| crystal | space group | system | method | remark | result | measured |
|---|---|---|---|---|---|---|
| TaPd5Al4 | No. 123 | - | DFT-r2SCAN | - | 5d-projected electron count per Ta site in the occupied bands 3.9; normalized first moment of the occupied Ta 5d projected density of states about E_F -2.26 eV; 4d-projected electron count per Pd site in the occupied bands 9.3; normalized first moment of the occupied Pd 4d projected density of states about E_F -4.19 eV; 3p-projected electron count per Al site in the occupied bands 2.2; normalized first moment of the occupied Al 3p projected density of states about E_F -4.40 eV | - |
| Ba3In4Sn2 | No. 12 | - | DFT-r2SCAN | - | plasma energy ħω_p 2.02 eV; rms band velocity at the Fermi level 4.03 ×10⁵ m/s; product of resistivity and mean free path 51.4 ×10⁻¹⁶ Ω m²; minimum plasma energy ħω_p 1.62 eV; maximum Drude plasma frequency 2.19 eV; ρλ product along the best axis 42.0 ×10⁻¹⁶ Ω m² | - |
| Pt2SnGe | Pmmn | - | DFT-r2SCAN | - | bandgap calculated with spin–orbit coupling (SOC) 0.00 eV | - |
| Ti2IrPtCu2Al2 | No. 115 | - | DFT-r2SCAN | metallic, and in good metals electrons carry most of the heat | carrier thermal conductivity at room temperature according to the Wiedemann–Franz law 9.7 W/mK; Pugh's ratio B/G 3.68; longitudinal speed of sound 5.11 km s⁻¹; transverse elastic wave velocity v_t 2.28 km s⁻¹; Debye velocity 2.58 km s⁻¹; Debye characteristic temperature 317 K; κ_L,min 0.92 W/mK | - |
| Rb2SnBr6 | No. 87 | tin-119 Mössbauer spectra | r2SCAN+rVV10 | - | Sn Mössbauer shift δ (w.r.t. CaSnO3 or SnO2) 1.03 mm/s; Sn quadrupole splitting -0.03 mm/s; tin electric field gradient (V_zz) 0.34 ×10²¹ V/m²; quadrupole asymmetry parameter for tin 0.00 | - |
| Li4PbPtO6 | No. 5 | - | r2SCAN shifted to the HSE06 gap | - | refractive index along c* at a wavelength of 589 nm 2.14; refractive index at 589 nm for light polarized along a 2.32; RI at 589 nm (along b) 2.34 | - |
| BaAg2Ga3 | No. 63 | - | DFT-r2SCAN | - | atomic volume 21.9 Å³ per atom | - |
| C6H14Mo2N2O8S4Zn | No. 4 | - | r2SCAN + spin-orbit coupling | - | spin splitting ΔE_VB 3 meV; spin-splitting energy ΔE (CB) 22 meV; conduction band spin splitting parameter α_c 0.13 eV Å | - |
| K5H3Cl2 | No. 12 | - | r2SCAN+rVV10 shifted to the HSE06 gap | - | E_onset (direct absorption, α = 1/μm) 4.89 eV; calculated excess of the optical onset over the energy gap 0.34 eV; E_onset (direct absorption, α = 10/μm) 5.10 eV; direct absorption coefficient at 589 nm 0.00 per μm; maximum theoretical PV efficiency for a 0.5-micrometer-thick absorber (direct absorption only) 0.0 % | - |
| NiMnTe2 | No. 14 | - | r2SCAN+rVV10 | - | density of states at the Fermi level 0.41 per eV per atom | - |
| Ba4PuN5 | No. 79 | - | DFT-r2SCAN | - | magnitude of the Pu spin magnetic moment with spin-orbit coupling 1.19 μB | - |
| Tl2MnCrS4 | No. 70 | - | r2SCAN+rVV10 | - | effective hole mass parallel to a 2.5 m_e; c-axis hole mass m_h,c 5.9 m_e; hole eff. mass (b direction) 11 m_e | - |
| Ag3RhF8 | No. 21 | - | DFT-r2SCAN | - | rhodium electric field gradient (V_zz) -2.75 ×10²¹ V/m²; quadrupole asymmetry parameter for rhodium 0.86 | - |
| S | No. 19 | - | r2SCAN+rVV10 | - | atomic volume 24.5 Å³ per atom | S (Fddd): volume = 26.15 Å³/atom (293 K, diffraction) |
| Li2MnSnCl8 | No. 10 | - | r2SCAN+U+rVV10 | - | electron mass 2° off the [101] direction 0.54 m_e; electron effective mass along the b axis 0.98 m_e; electron mass 4° off the [10−1] direction 2.1 m_e | - |
| Ag7TaS6 | No. 8 | - | DFT-r2SCAN | - | 4d-projected electron count per Ag site in the occupied bands 9.8; occupied Ag 4d band center relative to the valence band maximum -3.57 eV; 5d-projected electron count per Ta site in the occupied bands 3.7; 3p-projected electron count per S site in the occupied bands 4.8; occupied S 3p band center relative to the valence band maximum -3.05 eV | - |
| BaZrGe3O9 | No. 188 | - | DFT-r2SCAN | - | 4p-projected electron count per Ge site in the occupied bands 1.0; occupied Ge 4p band center relative to the valence band maximum -3.75 eV; 2p-projected electron count per O site in the occupied bands 5.0; occupied O 2p band center relative to the valence band maximum -1.94 eV | - |
| Y2AuTe | No. 63 | - | r2SCAN+rVV10 | - | average Bader volume of Y 16.6 Å³; average Bader volume of Au 33.4 Å³; average Bader volume of Te 39.0 Å³ | - |
| Zr3Ru2Ga4 | No. 12 | - | DFT-r2SCAN | - | interband ε_2 at 3 eV 15; interband ε_2 at 5 eV 9.5 | - |
| CrTi2Te6 | C2/m | - | r2SCAN+rVV10 | - | elastic stiffness C44 20.4 GPa; elastic stiffness C55 12.7 GPa; elastic stiffness C66 22.1 GPa; elastic stiffness C15 4.4 GPa; elastic stiffness C25 2.7 GPa; elastic stiffness C35 8.8 GPa | - |
| Ca3Au8Bi | No. 160 | - | DFT-r2SCAN | - | atomic volume 21.3 Å³ per atom | - |
| C8H11FeO5 | No. 11 | - | r2SCAN+rVV10 | - | electron effective mass for density of states calculations 29 m_e; effective density of states at the conduction band edge at room temperature 4e+21 cm^-3; energy offset of the next same-spin conduction band 0.04 eV; m_h 3.2 m_e; effective hole mass in the layer plane 2.1 m_e; hole DOS mass m_dh 6.6 m_e | - |
| CaIr2Ga3 | Cmcm | - | DFT-r2SCAN | - | shear modulus μ 47.3 GPa; modulus of elasticity 123 GPa; Poisson's ratio (μ) 0.31; density 9.81 g/cm3; bulk modulus under hydrostatic loading 100 GPa; universal anisotropy index A^U 0.89 | - |
| La2Rh2Sb | No. 71 | - | DFT-r2SCAN | - | density of states at the Fermi level 0.45 per eV per atom | - |